Computed values

[MACE-MPA-0 (machine-learned potential)] HfCs₂O₃ (P2₁/c, No. 14): ΔH_f = -2.56 eV per atom
[r2SCAN] ordered Zr₀.₅Ti₀.₅O₂ (Pmmm, No. 47), +1.2% uniaxial strain along [010]: first-shell O bond distance (max.) = 2.137 Å, mean transverse normal strain = -0.153 %
[HSE06] AlB2N2P (P3m1), at 2 GPa: mean atomic volume = 9.3 Å³/atom
[HSE06] PtCoO2 (R-3m), -1% uniaxial strain along [1-100]: average DOS within approximately ±0.2 eV of the Fermi level = 0.063 states/eV per atom, E_strain = 0.418 meV atom⁻¹, uniaxial stress σ (positive in tension) = -1.751 GPa
[r2SCAN] Co₈InGeAl₆ (Fmmm, No. 69): total magnetic moment per atom = 0.20 μB/atom
[OFR2] WIrNi4 (F-43m), -1.5% biaxial strain in the (001) plane: calculated bandgap energy = 0.00 eV
[HSE06] Ga₂LaAg₃O₆ (C2/m, No. 12), +1% uniaxial strain along [100]: average electron effective mass = 0.40 m₀
[LDA] tetragonal rutile VO₂: average DOS within approximately ±0.2 eV of the Fermi level = 0.568 states/eV per atom, spin polarization near E_F = 73.22 %, largest single-site spin moment (m_max) = 0.948 Bohr magnetons
[PBEsol] IrPd₃Ge₄ (C2/m, No. 12): ΔH_f = -0.35 eV per atom
[HSE06] Ti₂Ca₂As₂OCl₂ (I4/mmm, No. 139), -0.75% biaxial strain in the (001) plane: calculated bandgap energy = 0.00 eV
[AM05] Au2GaAsSe4 (I-4) (remark: doubtful: the gap is so narrow that the bands may be inverted): average electron effective mass = 0.23 m₀
[r2SCAN+D3(BJ)] C₂₀H₂₈I₂O₄ (P2₁/c, No. 14): bulk modulus B_0 = 9 GPa
[r2SCAN] orthorhombic SnTi₃, -1.5% biaxial strain in the (001) plane: lattice parameter along the a axis = 5.647 Å, b lattice parameter = 10.33 Å, c lattice constant = 4.781 Å, theoretical density = 6.245 g/cc, mean nearest-neighbor separation = 2.780 Å, distance from titanium to the closest atom in its first coordination shell = 2.734 Å [lab value: SnTi3 (Cmcm): a = 5.87, b = 10.37, c = 4.76 Å (93 K, powder X-ray diffraction, on the paper's own axes); unstrained SnTi3 (P63/mmc): density = 6 g/cm³]
[HSE06] AlAu₂BSe₄ (I-4, No. 82) (remark: doubtful): hole effective mass m_h* harmonically averaged over directions = 0.684 m₀
[r2SCAN] Cs2Rb2TeSe (Imma) (remark: doubtful): hole effective mass m_h* harmonically averaged over directions = 2.375 m₀
[PET-OMat-S (machine-learned potential)] Mo₂NbSi₃C₆ (P3m1, No. 156) (remark: without LO-TO splitting): highest phonon wavenumber at q = 0 (without LO–TO splitting) = 814 cm^-1
[r2SCAN] BiInCsH (P3m1, No. 156), +1% biaxial strain in the (0001) plane: median optical excitation energy = 2.277 eV, E_strain = 0.998 meV atom⁻¹, half-trace of the in-plane stress tensor (compression negative) = 0.531 GPa
[vdW-DF3-opt2] IrSrGe₃ (I4mm, No. 107): average DOS within approximately ±0.2 eV of the Fermi level = 0.340 states/eV per atom
[PBEsol] AmSb (R-3m, No. 166): ΔH_f = -0.82 eV per atom
[PET-OMat-S (machine-learned potential)] PdS₂ (Pnnm, No. 58): mean atomic volume = 18.0 Å³/atom [lab value: PdS2 (Pbca): volume = 18.99 Å³/atom (diffraction)]
[PBEsol] AgZrGe (I4/mmm, No. 139): average DOS within approximately ±0.2 eV of the Fermi level = 0.275 states/eV per atom
[PBEsol] CuMn₅ (Cmmm, No. 65): total magnetic moment per atom = 0.00 μB/atom
[r2SCAN+rVV10] SnMoS₂Se₂ (C2/m, No. 12), on the lattice of HfSnS2Se2: bulk modulus B_0 = 18 GPa
[LDA] Ti3Co2Au3 (P-62m): ΔH_f = -0.49 eV per atom
[MACE-MPA-0 (machine-learned potential)] Fe₅VTa₄ (P4/mmm, No. 123): bulk modulus B_0 = 193 GPa
[r2SCAN] Al₄NiCoAg₂ (P4mm, No. 99): theoretical density = 6.601 g/cc, mean nearest-neighbor separation = 2.580 Å, lattice parameter along the a axis = 2.891 Å, c lattice constant = 13.28 Å, mean distance between the silver site and the 14 closest atoms = 2.940 Å
[rVV10] C₆H₉N₃S₂ (P2₁, No. 4), -2.4% biaxial strain in the (001) plane (remark: doubtful: the cell isn't fully relaxed): hole effective mass m_h* harmonically averaged over directions = 3.621 m₀, E_strain = 0.837 meV atom⁻¹, half-trace of the in-plane stress tensor (compression negative) = -0.467 GPa
[r2SCAN] Zr2SiGe (Fm-3m), at 12 GPa: average DOS within approximately ±0.2 eV of the Fermi level = 1.217 states/eV per atom, ⟨v_F⟩ = 3.635 10⁵ m/s
[PET-MAD-S 1.6 (machine-learned potential)] Nb6AlSn (Pm-3): ΔH_f = -0.22 eV per atom
[PBEsol] Pd₃Cr (I4/mmm, No. 139): calculated bandgap energy = 0.00 eV
[r2SCAN+rVV10] Au₅Co (P4/mmm, No. 123), +1.5% biaxial strain in the (001) plane, other dimensions held (remark: doubtful: the run may have ended in a false, metastable or unconverged electronic or spin state): total magnetic moment per atom = 0.33 μB/atom
[PBEsol] In₅Au₃Ag₃Pd (P3m1, No. 156): mean atomic volume = 21.1 Å³/atom